crystal; space group; system; method; result; measured
quartz (silicon(IV) oxide); #154; +3.6% (0001) biaxial strain; PET-OMat-S (machine-learned potential); "strain energy 9.149 meV per atom; mean in-plane stress (negative in compression) 2.913 GPa"; -
NdMnGa₃; #62; -; PBE; mean atomic volume 19.4 Å³/atom; -
YCo₃B₂; #191; -; MACE-MPA-0 (machine-learned potential); mean atomic volume 10.8 Å³/atom; volume 11.18 Å³/atom (diffraction)
åkermanite-type Sr₂FeSi₂O₇; -; -; PBE+U; highest spin moment of any atom 3.720 μB; -